Simulation summary

r2SCAN+rVV10 predicts that AsTeI in P3̄m1 has a formation energy of -0.12 eV per atom. GGA-PBEsol gives SrTl₅ in Cmmm a formation energy of -0.20 eV per atom. r2SCAN+rVV10 predicts that Zn₃BeTe₄ in R3m has a formation energy of -0.49 eV per atom. GGA-PBEsol gives KI₅O₁₃ in C2 a formation energy of -0.49 eV per atom. r2SCAN meta-GGA predicts that TlBi in Fm-3m has a formation energy of 0.18 eV per atom. rev-vdW-DF2 gives Rb₂MgBiBr in P4/nmm a formation energy of -1.02 eV per atom. r2SCAN+rVV10 predicts that Ba2AgS2Br2 in I4/mmm has a formation energy of -1.83 eV per atom. r2SCAN+rVV10 predicts that KScBrCl₂ in Cmcm has a formation energy of -2.12 eV per atom. r2SCAN meta-GGA gives TiPd₂Pt in I4/mmm a formation energy of -0.76 eV per atom. HSE06 hybrid DFT gives LuMg₂TaO₆ in R3 a formation energy of -3.10 eV per atom. r2SCAN+D3 predicts that BaOsN in P4/mmm has a formation energy of -0.25 eV per atom. r2SCAN meta-GGA gives LaIr3Ga2 in P6/mmm a formation energy of -0.75 eV per atom. r2SCAN+rVV10 predicts that Ba2IrPtBr in P-6m2 has a formation energy of -1.20 eV per atom. r2SCAN+rVV10 gives TlLaCd₃Se₅ in P3m1 a formation energy of -1.08 eV per atom. r2SCAN meta-GGA predicts that Y₃AlBr₃ in Pm3̄m has a formation energy of -1.35 eV per atom. r2SCAN+rVV10 gives Li3TaSe4 in P-43m a formation energy of -1.13 eV per atom. r2SCAN meta-GGA predicts that TiFeP in Pnma has a formation energy of -0.97 eV per atom. Experiment gives KIO3 (P1) a formation enthalpy of -121.69 kcal/mol (298 K). r2SCAN meta-GGA gives KIO₃ (potassium iodate) in P2₁2₁2₁ a formation energy of -0.99 eV per atom. r2SCAN+rVV10 gives CsGa₇ in R3̄m a formation energy of -0.17 eV per atom. Experimentally, WS2 (P63/mmc) has a formation enthalpy of -259.4 kJ/mol (thermochemical tables). rev-vdW-DF2 predicts that 2H-tungsten disulfide in P6₃/mmc has a formation energy of -0.89 eV per atom. r2SCAN meta-GGA gives La2RuCuH2 in R3m a formation energy of -0.34 eV per atom. r2SCAN meta-GGA gives Li₄(O₂)F₃ in P6̄m2 a formation energy of -2.43 eV per atom. r2SCAN meta-GGA predicts that LiWH₄ in I4₁/amd has a formation energy of -0.06 eV per atom. r2SCAN+rVV10 gives TiO(OH)₂ (metatitanic acid) in Ima2 a formation energy of -2.16 eV per atom.